Simulation summary

vdW-DF-C09 run on HfZrTiN3 (P3m1), +0.5% biaxial strain in the (0001) plane finished: density of states within about 0.2 eV of the Fermi energy = 0.334 states/eV per atom
optB88-vdW run on PdSe2 (Pbca) finished: density of states within about 0.4 eV of the Fermi energy = 0.573 states/eV per atom
DFT (PBEsol) run on InGaP2 (Cm), +1% biaxial strain in the (001) plane finished: mean atomic volume = 22.9 Å³/atom
rSCAN run on Ag₃SI (silver sulfide iodide) (R3) (remark: doubtful: it includes the strain energy of another functional's geometry) finished: E_f = -0.21 eV per atom
DFT (PBE) run on hexagonal cadmium telluride (P6₃mc) finished: mean atomic volume = 36.5 Å³/atom [measured: CdTe (F-43m): volume 34.01 Å³/atom (diffraction)]
DFT (PBEsol) run on ordered Ga₀.₂₅Al₀.₇₅N (P3m1), +1.6% uniaxial strain along [0001] finished: E_strained − E_unstrained = 2.794 meV atom⁻¹, longitudinal stress in uniaxial tension (+) or compression (−) = 5.376 GPa
DFT (LDA) run on TaWRu2 (Pmmm), at 20 GPa finished: density of states within about 0.2 eV of the Fermi energy = 0.931 states/eV per atom, avg. Fermi velocity vF = 4.769 10⁵ m/s
MACE-MPA-0 (machine-learned potential) run on Mn₃Fe₃GaSi (R3m) finished: E_f = -0.19 eV per atom
DFT (r2SCAN) run on Pb₃SnTi₂O₉ (P4/mmm) finished: effective mass of electrons = 0.75 m0
DFT (PBEsol) run on BaPbHf2O6 (P4/mmm) finished: E_f = -3.06 eV per atom
DFT (LDA) run on Ti₂Sn₂S₇Se, free-standing 2D crystal, +1.6% uniaxial strain along a shortest lattice vector finished: calculated VBM–CBM gap = 0.00 eV
DFT (PBE) run on Ba₂AgSb (Fm3̄m), -0.5% biaxial strain in the (110) plane finished: D_calc = 5.793 g/cm3, nearest-neighbor distance averaged over all atoms = 3.597 Å, shortest Sb–neighbor distance in the first coordination shell = 3.599 Å, longest center-to-vertex distance in the Sb coordination polyhedron = 3.616 Å, perpendicular strain ε⊥ along the (110) normal = 0.336 %
DFT (PBE) run on AuAg3 (Cmmm), +2.4% shear strain between [010] and [100] finished: density of states within about 0.2 eV of the Fermi energy = 0.292 states/eV per atom, E_strained − E_unstrained = 1.021 meV atom⁻¹, shear stress = 0.884 GPa
HSE03 run on Pb2HfRuO6 (I4/m) finished: highest spin moment of any atom = 1.474 Bohr magnetons
HSE06@PBE run on ordered InTe₀.₅Se₀.₅, free-standing 2D crystal (remark: doubtful) finished: EA = 4.13 eV
WC run on SnZnSeTe (P3m1) finished: lowest zone-center optical phonon frequency (negative if imaginary) = 18.50 cm-1